{"compound": "PdGa2F8", "space_group": "C2/m, No. 12", "method": "rev-vdW-DF2", "atomic volume [Å3/atom]": 12.1}
{"compound": "Sr3Ga2SnGe", "space_group": "Imm2, No. 44", "method": "PET-OMat-S (machine-learned potential)", "atomic volume [Å3/atom]": 29.9}
{"compound": "Ni8N", "space_group": "Fm-3m, No. 225", "method": "GGA-PBEsol", "atomic volume [Å3/atom]": 10.0}
{"compound": "ordered In0.125Ga0.125Al0.75As", "space_group": "Cm, No. 8", "method": "r²SCAN", "atomic volume [Å3/atom]": 23.5}
{"compound": "Y5ScNi2Zn4", "space_group": "C2/m, No. 12", "system": "(001) in-plane biaxial strain of +2%", "method": "HSE12s", "atomic volume [Å3/atom]": 21.8}
{"compound": "γ-La", "method": "vdW-DF2", "atomic volume [Å3/atom]": 41.5, "experiment": "La (Fm-3m): volume = 37.13 Å³/atom (diffraction)"}
{"compound": "GeO", "space_group": "P4/nmm, No. 129", "method": "rev-vdW-DF2", "atomic volume [Å3/atom]": 14.5}
{"compound": "Ag4Al3", "space_group": "I4mm, No. 107", "system": "(001) in-plane biaxial strain of +2.4%", "method": "EAM (force field)", "atomic volume [Å3/atom]": 17.0}
{"compound": "L12 ScPd3", "space_group": "Pm-3m, No. 221", "method": "r²SCAN", "atomic volume [Å3/atom]": 15.7, "experiment": "volume = 15.50 Å³/atom (diffraction)"}
{"compound": "UCo2Ge2", "space_group": "I4/mmm", "system": "+2.4% biaxial strain in the (001) plane", "method": "GGA-PBEsol", "atomic volume [Å3/atom]": 15.4, "experiment": "unstrained UCo2Ge2 (I4/mmm): volume = 15.81 Å³/atom (diffraction)"}
{"compound": "Ag2Cu5", "space_group": "C2/c", "method": "GGA-PBEsol", "atomic volume [Å3/atom]": 13.0}
{"compound": "Bi6S2Te7", "space_group": "C2/m, No. 12", "method": "rev-vdW-DF2", "atomic volume [Å3/atom]": 33.0}
{"compound": "Ti4CrC2N3", "space_group": "I4mm", "method": "HSEsol", "remark": "not the ground state; doubtful", "atomic volume [Å3/atom]": 9.3}
{"compound": "InGa4PAs4", "space_group": "R3m", "system": "at 6 GPa", "method": "HSE", "atomic volume [Å3/atom]": 21.9}
{"compound": "Mg2BeCd2HgTe6", "space_group": "Pm, No. 6", "method": "SCAN", "atomic volume [Å3/atom]": 32.0}
{"compound": "CsKMoOF5", "space_group": "Imm2, No. 44", "system": "(010) in-plane biaxial strain of +2%", "method": "r²SCAN", "atomic volume [Å3/atom]": 19.9}
{"compound": "KInP2S7", "space_group": "C2", "system": "at 2 GPa", "method": "r²SCAN", "atomic volume [Å3/atom]": 23.6, "experiment": "KInP2S7 (C2) at ambient pressure: volume = 24.74 Å³/atom (diffraction)"}
{"compound": "HfCuGa2", "space_group": "Cmcm, No. 63", "system": "at 8 GPa", "method": "r2SCAN+D3(BJ)", "atomic volume [Å3/atom]": 14.6}
{"compound": "ordered CdS0.25Se0.5Te0.25", "space_group": "P4/mmm, No. 123", "system": "at 3 GPa", "method": "OFR2", "atomic volume [Å3/atom]": 22.2}
{"compound": "VFe2C", "space_group": "Pna2_1, No. 33", "system": "-0.75% uniaxial deformation along [100]", "method": "SevenNet-0 (machine-learned potential)", "atomic volume [Å3/atom]": 10.0}
{"compound": "K2Mg2SbBi", "space_group": "P4mm", "method": "LDA", "atomic volume [Å3/atom]": 30.7}
{"compound": "Rb2TeCl4Br2", "space_group": "I4/mmm, No. 139", "system": "-0.8% uniaxial deformation along [110]", "method": "GGA-PBEsol", "atomic volume [Å3/atom]": 30.7}
{"compound": "Fe5Al2", "space_group": "R-3m", "method": "EAM (force field)", "atomic volume [Å3/atom]": 12.6}
{"compound": "ZrNb2Pt", "space_group": "Ama2, No. 40", "system": "at 1.5 GPa", "method": "GGA-PBEsol", "atomic volume [Å3/atom]": 17.6}
{"compound": "C4H5N3O2", "space_group": "P1, No. 1", "system": "-1.5% uniaxial deformation along [100]", "method": "r2SCAN+D3(BJ)", "atomic volume [Å3/atom]": 9.3, "experiment": "unstrained C4H5N3O2 (P1): volume = 9.69 Å³/atom (105 K, diffraction)"}
{"compound": "Ti5Co2", "space_group": "C2/c, No. 15", "method": "HSE", "atomic volume [Å3/atom]": 15.1}
{"compound": "CuZrF6", "space_group": "I4/m, No. 87", "method": "rev-vdW-DF2", "atomic volume [Å3/atom]": 15.7}
{"compound": "FeTi2Si2", "space_group": "C2/m, No. 12", "system": "(001) in-plane biaxial strain of -3%", "method": "mBEEF", "atomic volume [Å3/atom]": 13.1}
{"compound": "AgAu2Al3In", "space_group": "Amm2, No. 38", "method": "HSE", "atomic volume [Å3/atom]": 18.1}
{"compound": "Fe7Pd9", "space_group": "I4/mmm, No. 139", "system": "(110) in-plane biaxial strain of +1%", "method": "MEAM (force field)", "remark": "not the ground state; doubtful: it relaxed to a cell whose proportions differ from the given one's by over 8%", "atomic volume [Å3/atom]": 14.0}
{"compound": "SO2", "space_group": "I41/amd", "method": "r2SCAN+D3(BJ)", "atomic volume [Å3/atom]": 10.7, "experiment": "SO2 (Aea2): volume = 18.45 Å³/atom (143 K, diffraction)"}
{"compound": "Mg2MnSe3", "space_group": "Imm2, No. 44", "method": "LDA", "atomic volume [Å3/atom]": 24.6}